| formula | space group | system | functional | result | lab value |
|---|---|---|---|---|---|
| AgIO3 | P2_1/c | - | r2SCAN | mean atomic volume 16 Å3/atom | AgIO3 (Pca21): volume = 15.94 Å³/atom (diffraction) |
| AlMg2LiF8 | P312 | gap: HSE06, wavelength: 200, thickness: 500 | r2SCAN with independent particles and HSE06's gap | polarization-dependent absorption edge shift 0.25 eV; absorption coefficient at 200 nm 0.00 per μm; ion-clamped dielectric constant within the independent-particle approximation (IPA) 1.92; V-number 142.5 | - |